DFT results

When a (10-1) slab of potassium tetrabromozincate (K2ZnBr4) (P21/m, monoclinic) is calculated with r2SCAN+rVV10, the ionisation energy is 6.0 eV.
We ran r²SCAN on a (100) slab of Cd2MgO3 (Cmc21, orthorhombic) and found that its ionisation energy is 6.0 eV.
We ran r2SCAN+rVV10 on the (110) surface of monoclinic LiVO3 (C2/c) and found that its ionisation energy is 8.6 eV.
We ran r²SCAN on a (141) slab of Ba2La2O5 (Pnma, orthorhombic) and found that its ionisation energy is 3.7 eV.
When the (012) surface of Ba3BiAs4 (Immm) is calculated with r2SCAN+rVV10, the ionisation energy is 3.4 eV.
When Fe2O3 (hematite (alpha, corundum type), R-3c) is measured, the ionisation energy is 6.6 eV (film, photoelectron spectroscopy). When a (01-12) slab of alpha-iron(III) oxide (R-3c, rhombohedral) is calculated with r2SCAN+U, the ionisation energy is 6.1 eV.
We ran r2SCAN+rVV10 on a (100) slab of InKTe2 (I4/mcm, tetragonal) and found that its ionisation energy is 5.6 eV.
We ran r2SCAN+U+rVV10 on a (110) slab of O6Ti2V (P42/mnm, tetragonal) and found that its ionisation energy is 6.2 eV.
When a (011) slab of CuScSrTe3 (Cmcm, orthorhombic) is calculated with r2SCAN+rVV10, the ionisation energy is 4.8 eV.
We ran r²SCAN on a (100) slab of Cu2S2SiTe (Cmc21, orthorhombic) and found that its ionisation energy is 4.9 eV.
When the (0001) surface of r-BS (R-3m) is calculated with r2SCAN+rVV10, the ionisation energy is 5.7 eV.
When a (013) slab of Bi4Cu3LiO32W8 (P-1, triclinic) is calculated with r²SCAN, the ionisation energy is 5.6 eV.